DFT results

Task: estimate the PET-OMAD-S (machine-learned potential) result for Ca6PtAg (Amm2) (+0.75% uniaxial strain along [010]).
Answer: volume 31.1 Å³ per atom

Task: estimate the r²SCAN+rVV10 result for MnCo2Ga3 (P4/mmm).
Answer: density of states within about 0.2 eV of the Fermi level 0.388 states/eV per atom, spin polarisation near the Fermi level -22.29 % and largest spin moment on one atom 3.275 μB

Q: What does DFT-PBEsol give for TaPt (P4/mmm)?
A: The volume is 15.9 Å³ per atom.

Q: What does DFT-r2SCAN give for HfGa7 (Fm-3m)?
A: The volume is 17.4 Å³ per atom.

Task: estimate the DFT-r2SCAN result for Tl2PdClBr3 (Amm2).
Answer: formation energy -0.90 eV per atom

Q: What does BEEF-vdW give for Sc2SbBi (P63/mmc)?
A: The density of states within about 0.2 eV of the Fermi level is 0.232 states/eV per atom.

Q: What does DFT-r2SCAN give for HfW2ZrSi4 (Pm)?
A: The volume is 15.7 Å³ per atom.

Task: estimate the HISS+SOC result for CuIn4Sb (C2/m).
Answer: calculated band gap 0.00 eV

Task: estimate the DFT-PBEsol result for Sc2GaSi2 (P4/mbm) (remark: without LO-TO splitting).
Answer: highest zone-center phonon frequency 446 cm⁻¹

Q: What does PBE0 give for LiGaSe2 (lithium gallium selenide) (P-4m2)?
A: The calculated band gap is 3.03 eV.
In experiments on LiGaSe2 (Pna21), the band gap is 3.66 eV (at 80 K, from the optical absorption edge, on a single crystal).

Task: estimate the DFT-r2SCAN result for In4GaSb5 (Imm2) (+2.4% biaxial strain in the (001) plane, other dimensions held).
Answer: lowest optical phonon at the zone centre (negative if imaginary) 39.69 cm⁻¹

Q: What does DFT (LDA) give for ordered Mg0.5Hg0.5S (Cm)?
A: The volume is 23.5 Å³ per atom.